Compound, Space group, System, Functional, Result, measured
HfTiS6, "Pm, monoclinic", -, r²SCAN, electron effective mass 0.91 m_e, -
CaAlIrO5, "C2/c, monoclinic", -, r²SCAN, volume 12.0 Å³/atom, -
SrNbO3, "Fd-3m, cubic", -, r²SCAN, magnetic moment 0.09 μB/atom, -
hexagonal antiperovskite Ba3SbN, -, -, HSE06 with spin-orbit coupling, excess of the least direct gap over the band gap by HSE06 with spin-orbit coupling 0.00 eV; narrowing of HSE06's band gap by spin-orbit coupling 0.14 eV, -
NaEuBO3, C2/m, -, r²SCAN, volume 12.1 Å³/atom, -
RbSrBr3, "Pnma, orthorhombic", -, PBE, formation energy -2.01 eV/atom, -
Ba2CrPaO6, P4/mbm, -, r²SCAN, largest atomic moment 2.45 μB; magnetisation 0.00 T; lead of parallel spins over the best other order -62 meV per magnetic atom, -
claudetite I (diarsenic trioxide), -, -, r2SCAN+D4, volume 15.5 Å³/atom, volume = 15.41 Å³/atom (diffraction)
CdIBr, "R3m, rhombohedral", -, HSE06, calculated band gap 3.18 eV, -
cubic perovskite caesium magnesium chloride, "Pm-3m, cubic", -, r2SCAN+rVV10, density 3.42 g/cm³; energy above competing phases 13 meV/atom; cohesive energy 3.64 eV/atom, "CsMgCl3 (hexagonal, CsNiCl3 type, P63/mmc): density = 3.09 g/cm³ (single crystal, X-ray density)"
CsLiBrCl, "Cmcm, orthorhombic", -, r2SCAN+rVV10, formation energy -2.08 eV/atom, -
Li2CN2, I4/mmm, -, r2SCAN+rVV10, formation energy -0.78 eV/atom, -
La2OF4, Cc, -, r²SCAN, formation energy -4.30 eV/atom, -
NiAc2O4, "I4/mmm, tetragonal", -, r2SCAN+U, largest atomic moment 1.61 μB; magnetisation 0.00 T; lead of parallel spins over the best other order -124 meV per magnetic atom, -
KLaF4 (potassium lanthanum tetrafluoride), "P3, trigonal", ISPIN = 1, PBE, formation energy -3.70 eV/atom, -
USc2Hf2Pt5, Cmcm, -, r²SCAN, volume 19.3 Å³/atom, -
Yb3TlH, "Pm-3m, cubic", -, r²SCAN, formation energy -0.43 eV/atom, -
MgIn2F4, I4/mmm, -, r2SCAN+rVV10, volume 16.0 Å³/atom, -
Cs2GeI4Cl2, "I4/mmm, tetragonal", -, r2SCAN+rVV10, formation energy -1.17 eV/atom, -
NaLuTiO4, "P4/nmm, tetragonal", -, HSE06, calculated band gap 3.96 eV, -
KNa2Zn3Sb3, "P-6m2, hexagonal", -, r²SCAN, volume 27.7 Å³/atom, -
VF4 (vanadium(IV) fluoride), "P21/c, monoclinic", -, r2SCAN+U, calculated least direct gap 2.16 eV, -
LaOs2O6, "P21/m, monoclinic", -, r²SCAN, formation energy -1.87 eV/atom, -
K2ReN3, "Cmcm, orthorhombic", -, r2SCAN+rVV10, magnetic moment 0.00 μB/atom, -
LiMnCrF6, "P2/c, monoclinic", -, PBE, magnetic moment 0.89 μB/atom, LiMnCrF6 (phase not stated): saturation moment per atom = 0.456 μB (4.2 K)
BaTiS3, Cmc21, -, r²SCAN, volume 23.3 Å³/atom, BaTiS3 (P63/mmc): volume = 22.92 Å³/atom (diffraction)
LiCo3Rh4, "P4/mmm, tetragonal", -, r²SCAN, size of the spin polarisation at Fermi level 69 %; lead of parallel spins over the best other order 223 meV per magnetic atom, -
Lu10Mg3Ti3O24, P-1, -, r2SCANh, volume 11.5 Å³/atom, -
TiFeSb, "F-43m, cubic", -, r²SCAN, volume 18.0 Å³/atom, -
antifluorite potassium monoxide, "Fm-3m, cubic", -, an optimally tuned hybrid, calculated band gap 4.33 eV, -
Ra2PbO4, Pbam, -, r²SCAN, density 9.00 g/cm³; energy above competing phases 119 meV/atom; cohesive energy 4.45 eV/atom, -
AgPbO3, Im-3, -, r²SCAN, calculated band gap 0.00 eV, -